{"compound": "Cd4S3Te", "space_group": "P3m1", "method": "r²SCAN+D3(BJ)", "calculated band gap [eV]": 0.27}
{"compound": "lutetium aluminum chloride LuAlCl6", "space_group": "#5", "method": "vdW-DF-cx", "calculated band gap [eV]": 4.71}
{"compound": "Ru5Ge", "space_group": "P2/m", "method": "HISS", "calculated band gap [eV]": 0.00}
{"compound": "K3RbAu2P2", "space_group": "Pm", "method": "HSE", "calculated band gap [eV]": 1.51}
{"compound": "HgGa4P4S", "space_group": "#160", "method": "DD-RSH-CAM", "calculated band gap [eV]": 2.15}
{"compound": "strontium silver fluoride SrAg6F8", "space_group": "#148", "system": "-3% strain applied along the [1-100] axis", "method": "LDA", "calculated band gap [eV]": 0.58}
{"compound": "HfV2SSe5", "space_group": "#156", "method": "HSE06+D3(BJ)", "remark": "doubtful", "calculated band gap [eV]": 0.22}
{"compound": "β-BiTaO4", "method": "r²SCAN+D3(BJ)-ATM", "calculated band gap [eV]": 3.38, "lab value": "band gap 3.06 eV (powder, UV-vis diffuse reflectance)"}